Relaxed structures from a DFT study of Na on Ti's site in BaTiO3 (P4mm)

They can include metastable forms and reference structures, such as a clean host or a free molecule. Learned potentials proposed many of the starting structures, and made any amorphous part.

A periodic cell (Ba12NaO36Ti11, charge -3), relaxed in DD-RSH-CAM with forces of up to 0.16 eV/Å left:
60
Lattice="-3.972 -7.944 -4.1134 3.972 -7.944 4.1134 -7.944 3.972 4.1134" pbc="T T T"
Ti -5.959 -5.952 -2.161
O -1.972 -11.976 -1.97
O -1.977 -8.183 -1.998
O -5.998 -7.947 -1.996
O -8.005 -5.936 -1.974
O -4.199 -5.945 -1.982
Ba -3.976 -7.947 -0.066
Ba -3.946 -3.984 -0.076
O -5.938 -9.918 0.031
Ba -7.992 -3.939 -0.014
O -2.025 -13.892 0.128
O -1.955 -9.958 0.148
O -9.941 -6.017 0.098
O -5.987 -5.931 0.144
O -5.907 -1.998 0.094
O -1.975 -1.958 0.181
O -1.993 -5.97 0.256
Ti -9.956 -5.974 1.931
Ti -5.972 -5.957 1.944
Ti -5.966 -1.997 1.921
Ti -5.973 -9.928 2.049
Ti -1.999 -9.933 1.953
Ti -2.006 -5.971 2.002
Na -9.936 -1.989 2.041
Ti -2.01 -1.989 2.024
O -2.029 -11.879 2.126
O 1.998 -11.679 2.127
O -3.93 -9.908 2.05
O -0.003 -9.871 2.098
O -1.997 -7.955 2.147
O -5.935 -7.913 2.054
O -7.903 -6.011 2.114
O -3.976 -5.979 2.145
O 0.001 -5.965 2.128
O -5.904 -3.991 2.096
O -1.996 -3.991 2.139
O -7.722 -1.995 2.106
O -3.92 -2.005 2.125
O 0.011 -2.049 2.102
O -5.915 0.008 2.089
O 2.003 -7.881 2.153
O -5.949 -9.925 3.86
Ba -7.974 -3.957 4.027
Ba -7.985 -0.007 4.036
Ba -7.924 -11.889 4.108
Ba -7.912 -7.978 4.1
Ba -4.019 -7.978 4.102
Ba 0.011 -7.951 4.08
Ba -3.961 -3.957 4.094
Ba -0.018 -3.953 4.088
Ba -3.96 -0.015 4.088
O -1.988 -5.983 4.247
O -5.963 -5.9 4.222
O -5.956 -1.987 4.258
Ti -1.983 -5.966 6.065
Ti -5.969 -5.942 6.051
Ti -5.977 -1.982 6.065
O -3.943 -5.902 6.226
O -1.972 -3.986 6.163
O -3.974 -1.981 6.167

A periodic cell (Ba12NaO36Ti11, charge -2, net moment 1 μB), relaxed in DD-RSH-CAM with forces of up to 0.14 eV/Å left:
60
Lattice="-3.972 -7.944 -4.1134 3.972 -7.944 4.1134 -7.944 3.972 4.1134" pbc="T T T"
Ti -5.959 -5.964 -2.173
O -1.983 -11.971 -1.971
O -1.971 -8.184 -2.004
Na -1.985 -5.974 -2.005
O -8.006 -5.919 -1.956
O -4.198 -5.949 -1.993
Ba -3.955 -7.922 -0.083
Ba -3.952 -3.997 -0.093
Ba -0.028 -11.922 -0.018
Ba -7.939 -3.977 -0.012
O -2.027 -13.894 0.121
O -5.931 -9.907 0.071
O -9.948 -6.02 0.087
O -5.899 -2 0.101
O -1.964 -9.957 0.15
O -5.972 -5.976 0.176
O -1.987 -1.972 0.153
O -2.002 -5.963 0.264
Ti -5.989 -9.903 1.9
Ti -9.972 -5.973 1.922
Ti -5.956 -2.027 1.926
O -7.933 -9.898 2.05
Ti -2.019 -9.935 1.955
Ti -5.972 -5.954 1.976
Ti -2.01 -5.966 2.008
Ti -2.016 -1.999 1.964
O -2.025 -11.882 2.133
O -3.923 -9.884 2.058
O 0.009 -9.875 2.084
O -5.932 -7.966 2.149
O 2.004 -7.875 2.138
O -7.895 -6.019 2.113
O 0.002 -5.956 2.124
O -5.899 -3.998 2.089
O -1.999 -3.974 2.14
O -7.71 -1.989 2.099
O -3.918 -2.001 2.132
O -0.004 -2.041 2.097
O -5.917 0.037 2.086
O -2.032 -0.013 2.109
O -5.941 -11.814 2.185
O -1.982 -7.94 2.159
O -3.97 -5.988 2.164
O -5.946 -9.991 3.937
Ba -7.979 -3.957 4.043
Ba -7.988 -0.027 4.041
Ba -3.963 -7.953 4.103
Ba 0.005 -7.946 4.062
Ba 3.943 -7.941 4.092
Ba -3.968 -3.974 4.099
Ba -0.011 -3.974 4.086
Ba -3.981 -0.001 4.079
O -5.961 -5.894 4.2
O -5.95 -1.983 4.243
O -1.984 -5.929 4.288
Ti -5.984 -5.951 6.029
Ti -5.987 -1.983 6.047
Ti -1.983 -6.014 6.108
O -5.932 -7.723 6.186
O -3.936 -5.892 6.231
